First-principles data

crystal & space group & case & method & remark & result & lab value \\
\hline
Cd6SnSe4S4 & P-42m & - & r2SCAN+rVV10 & - & net spin moment 0.00 μ_B/atom & - \\
V3Re4N5 & P-6m2 & (0001) surface & r2SCAN & - & vacuum work function 5.87 eV & - \\
(10-11) ScTi2B6 surface & No. 166 & - & r2SCAN & - & surface energy 3.45 J/m^2 & - \\
K3AsO3 & P213 & - & derived from HSE06, and from the study of self-trapping (r2SCAN+rVV10, with the carrier's self-interaction removed), with any spin-orbit correction & - & calculated band gap (including any spin-orbit correction) minus the self-trapped hole level depth 2.87 eV & - \\
FeSbS & P21/c & - & rev-vdW-DF2 & - & cell volume per atom 16.5 Å³ per atom & volume = 16.63 Å³/atom (diffraction) \\
Cs3Li2SiAs3 & No. 12 & - & optB86b-vdW & - & net spin moment 0.00 μ_B/atom & - \\
(101) defect chalcopyrite CdIn2Te4 surface & - & - & r2SCAN+rVV10 & - & surface energy 0.46 J/m^2 & - \\
As2O3 & No. 1 & - & r2SCAN & - & heat of formation -1.26 eV atom⁻¹ & As2O3 (claudetite, P21/c): formation enthalpy = -156.2 kcal/mol (single crystal, 298 K) \\
Ba2Sc8Ir5Cu3 & No. 139 & - & PBEsol & - & heat of formation -0.62 eV atom⁻¹ & - \\
InCrNbO7 & No. 29 & - & G0W0 from r2SCAN & - & one-shot GW band gap 3.71 eV & - \\
(01-12) RhF3 surface & No. 167 & - & r2SCAN & may be polar & surface energy 1.34 J/m^2 & - \\
Ca15PoS14 & No. 71 & - & r2SCANh & - & calculated band gap 2.12 eV & - \\